ThAuSi (P-6m2): calculated and measured properties

Volume: measured: 21.81 Å³/atom (diffraction) | calculated: DFT-PBE 22.34 Å³/atom; r²SCAN+rVV10 22.05 Å³/atom; DFT-r2SCAN 22.28 Å³/atom